Compound, Symmetry, Case, Method, Remark, Result, lab value
2H-YCuO2, -, "point defect Br_O, 1 in every 16 substituted", r2SCAN+rVV10, -, net spin moment of the cell 1 μB; largest spin moment on one atom 0.174 μB, -
Ni5Ga3, Cmmm, "point defect Pb_Ga (next to 4 Ga and 8 Ni), 1 in every 12 substituted", BEEF-vdW, -, density of states within about 0.4 eV of the Fermi level 0.493 states/eV per atom, -
Li2PdI6, -, "point defect Na_Li in a sheet, 1 in every 8 substituted", HSE06, -, computed widest gap near the Fermi level 1.483 eV; computed gap between filled and empty levels 1.483 eV, -
Ta4FePt, P4/mcc, "neutral Fe vacancy, 24-atom cell", PBEsol, -, density of states within about 0.4 eV of the Fermi level 0.980 states/eV per atom, -
trimanganese dinitride (Mn3N2), R-3c, -, AM05, -, density of states within about 0.2 eV of the Fermi level 0.945 states/eV per atom; spin polarisation near the Fermi level -28.97 %; largest spin moment on one atom 1.923 μB, "Mn3N2 (I4/mmm): ordered moment = 3.4 μB (for Mn, 11 K, neutron powder diffraction)"
As2S2Se, -, "point defect Zn_As (site 2 of 2) in a sheet, 1 in every 8 substituted", HISS, -, ionization potential 6.51 eV, -
purple plague (AuAl2), Fm-3m, "point defect Nb_Au, 1 in every 8 substituted", BEEF-vdW, doubtful: it includes the strain energy of another functional's geometry, substitution energy 2.37 eV, -
BiInF6, R-3, "neutral Bi vacancy, 32-atom cell", rVV10, -, computed widest gap near the Fermi level 3.368 eV; computed gap between filled and empty levels 0.000 eV, -
Ti2IrRh, Cmcm, -, HSE06, doubtful: it includes the strain energy of another functional's geometry, formation energy -1.03 eV per atom, -
KNaGdTaO5, P4/nmm, "(100) surface, 11.3 Å film", HISS, -, largest spin moment on one atom 6.947 μB, -
CrPdAu2, P4/mmm, -, MS-PBEl, -, density of states within about 0.4 eV of the Fermi level 0.611 states/eV per atom; spin polarisation near the Fermi level 78.72 %; largest spin moment on one atom 3.685 μB, -
VMoNbS6, Cm, "sheet, layer number N = 1", r2SCAN-L, -, ionization potential 5.88 eV, -
MgNiP, P63/mmc, -, HISS, -, density of states within about 0.4 eV of the Fermi level 0.404 states/eV per atom, -
Zr2Pd2AlSb, I-42d, "(110) surface, d_slab = 4.4 Å", HSE06, doubtful: it includes the strain energy of another functional's geometry, surface energy 1.72 J/m², -
KBaSb, P63/mmc, "(10-10) surface, d_slab = 10.3 Å", r2SCAN, -, mean distance to the nearest neighbour 3.360 Å; distance between the film's outermost nuclei 8.794 Å; shortest distance between two atoms 3.304 Å, -
Pt4Cu, I4/m, "(101) surface, d_slab = 9.8 Å", r2SCAN+rVV10, -, density of states within about 0.2 eV of the Fermi level 1.329 states/eV per atom, -